Calculated properties

At the MACE-MPA-0 (machine-learned potential) level, rhombohedral Ca2BiI (R-3m) (remark: without LO-TO splitting) shows a top zone-centre optical mode of 164 cm^-1.
As measured, CClN (Pmmn) has a highest zone-centre phonon of 2210 cm⁻¹ (polycrystal, 78 K, Raman). According to rVV10, orthorhombic CClN (Imm2) (remark: without LO-TO splitting) has a top zone-centre optical mode of 2177 cm^-1.